Calculated properties

Within DFT (PBEsol), Sc2TiC3 (P-3m1) is found to have a N(E) within ~0.2 eV of E_F of 0.508 states/eV per atom.
Within DFT (r2SCAN), Ca2V2N3 (C2/m) is found to have a N(E) within ~0.2 eV of E_F of 0.329 states/eV per atom.
Within DFT (r2SCAN), bcc vanadium metal (+2.25% axial strain in the [111] direction) is found to have a lattice parameter along the a axis of 2.986 Å, a ρ of 6.359 g/cm3, a mean NN distance of 2.567 Å, a shortest V nearest-neighbour distance of 2.567 Å, a maximum first-shell bond length around vanadium of 2.642 Å and an avg. transverse strain ε_T of -1.014 %. In experiments on unstrained V (bcc, Im-3m), a = 3.039 Å and the density is 6.11 g/cm³.
CoNi3 (I4/mmm) (using the PtNi3 cell parameters) was studied in PET-OMat-S (machine-learned potential), where its elastic stiffness coefficient c44 equals 87.61 GPa and its Poisson's ratio (Voigt–Reuss–Hill average) equals 0.266.
Within GAM, Nb4InSnC2 (P-6m2) is found to have a mean atomic volume of 15.6 Å^3/atom.
Within r2SCAN+SOC, Ti10Zn8AlGa (I4/mmm) is found to have a mean atomic volume of 15.3 Å^3/atom.
Pb5ZnSTe5 (P3m1) was studied in r2SCAN+SOC, where its hole effective mass (harmonic mean over directions) equals 1.056 m_0.
MgBeMn2Te4 (Cm) (+4.5% [010] uniaxial strain, lateral dimensions fixed) was studied in hybrid DFT (HSE06), where its CBM effective mass equals 0.74 m_0.
C20H14N4 (P-1) was studied in rVV10 (remark: doubtful: the cell isn't fully relaxed), where its mean atomic volume equals 9.6 Å^3/atom. Experiment gives it a volume of 10.10 Å³/atom (150 K, diffraction).
Within evGW0@r2SCAN, CsLiTeBr4Cl2 (C2) (2 GPa) is found to have a calculated minimum vertical band gap of 4.519 eV.
Within PET-OMat-S (machine-learned potential), MnRh2Al4 (R-3m) (remark: without LO-TO splitting) is found to have a highest-frequency Γ mode without LO–TO splitting of 350 cm⁻¹.
CaHg3STe3 (Amm2) was studied in DFT (PBEsol) (remark: without LO-TO splitting), where its highest-frequency Γ mode without LO–TO splitting equals 222 cm⁻¹.
RuF2I2 (Cmmm) was studied in DFT (PBEsol) (remark: not the ground state), where its calculated band gap equals 0.00 eV.
Ta2P (Pnma) was studied in DFT (r2SCAN), where its calculated band gap equals 0.00 eV.
Within MS1, K2Te5 (C2/m) is found to have a ΔH_f of -0.60 eV/atom.
Within DFT (r2SCAN), Sc2GeO4 (R-3m) (4.5 GPa) is found to have a calculated minimum vertical band gap of 2.512 eV.